Calculated properties

wurtzite indium nitride in P6_3mc, no. 186
functional: r2SCANh
a: 3.537 Å
cell parameter along the c axis: 5.700 Å
observed: a = 3.548 Å (hexagonal, unstrained)

monoclinic tungsten trioxide in P2_1/c, no. 14
functional: optB88-vdW
formation energy per atom: -2.38 eV/atom
observed: formation enthalpy -200.84 kcal/mol, or -2.1773 eV/atom (298 K, yellow form)

Ba2TiGe2O8 in Cmm2
functional: B3LYP
computed VBM–CBM gap: 5.81 eV

CdCl2-type ferrous chloride
functional: PBEsol+U
remark: on the crystal relaxed again in that
high-frequency dielectric constant: 3.43

pyrite-type ruthenium diselenide
functional: r2SCAN+D3
cell volume per atom: 17.5 Å³/atom
observed: volume 17.42 Å³/atom (diffraction)

perovskite potassium zinc fluoride
functional: r2SCAN+D3
high-frequency dielectric constant: 2.28
observed: electronic permittivity 2.17 (single crystal, infrared reflectivity at room temperature)

Heusler Co2MnSi
functional: PBE
Mn spin moment: 2.90 Bohr magnetons
observed: ordered moment 3.57 μB (Heusler, for Mn)

ordered GaSn0.5Ge0.5S3 in Fdd2, no. 43
functional: r2SCANh
computed VBM–CBM gap: 2.07 eV